First-principles data

WC predicts that KReF6 (Fm-3m) (+2% uniaxial strain along [110]) has a net moment of 0.2 μB/atom.
GGA-PBEsol predicts that CoB2O4 (C2/c) (spins 90° spiral) has a net moment of 0.0 μB/atom.
AM05 predicts that D019 Fe3Ga (P63/mmc) (+3% biaxial strain in the (0001) plane, other dimensions held) has a net moment of 1.7 μB/atom.
rVV10 gives VPt2SSe5 (P3m1) (on the lattice of TaPt2SSe5) a net moment of 0.1 μB/atom.
HSE predicts that Be5Fe (F-43m) (+3% uniaxial strain along [001], other dimensions held) has a net moment of 0.4 μB/atom.
GGA-PBEsol predicts that Fe6Ge4NbSi2 (#191) (remark: doubtful) has a net moment of 0.0 μB/atom.
vdW-DF2 predicts that Hf2S2Se4V (#8) has a net moment of 0.1 μB/atom.
HSE predicts that Fe3Ir2Ni6Pd (#25) (with the lattice vectors of Fe3Co2PdNi6) has a net moment of 1.4 μB/atom.
LDA predicts that FePdSe4 (C2/m) (spins 120° spiral) has a net moment of 0.0 μB/atom.
N12 predicts that NbWFe2Co8 (P-4m2) (+2.25% biaxial strain in the (100) plane) has a net moment of 0.9 μB/atom.
LDA gives Cu4MgMnZn2 (#123) (+3% (100) biaxial strain) a net moment of 0.0 μB/atom.
LDA gives B20 MnSi (+1% (110) biaxial strain) a net moment of 0.4 μB/atom. As measured, MnSi (P213) has a net moment of 0.2 μB/atom (at 5 K, from the saturated magnetisation, on a single crystal).
LDA predicts that HfVCr2N2 (Amm2) (on the lattice of HfVMo2N2) has a net moment of 0.5 μB/atom.
mTASK gives MnB2 (P6/mmm) a net moment of 0.0 μB/atom. In the lab, it shows a saturation moment per atom of 0.0633 μB (AlB2 type).
LDA+U gives F5FeTl2 (#123) a net moment of 0.0 μB/atom.
GGA-PBEsol gives CrRbSe2 (#166) (with the lattice vectors of CsCrSe2) a net moment of 0.8 μB/atom.
SOGGA11 predicts that Co3FeV2 (#5) has a net moment of 0.6 μB/atom.
r²SCAN+SOC gives UAl2 (Fd-3m) a net moment of 0.9 μB/atom.
AM05 gives Fe3Ta2Zr (#123) (-1.2% (001) biaxial strain) a net moment of 0.3 μB/atom.
r²SCAN gives CoIr3Mn4 (#139) a net moment of 2.0 μB/atom.
GGA-PBEsol predicts that Fe2PtW (#119) has a net moment of 0.7 μB/atom.
BLYP predicts that Co2Mo3Pt3 (#25) (+1.5% shear deformation between [001] and [100]) has a net moment of 0.4 μB/atom.
PBEsol+SOC predicts that AlC2Cr2Ti (#194) (external pressure of 5 GPa) has a net moment of 0.1 μB/atom.
GGA-PBEsol predicts that CoRh2 (#12) (under uniaxial strain of -0.75% in the [010] direction) (remark: doubtful) has a net moment of 0.8 μB/atom.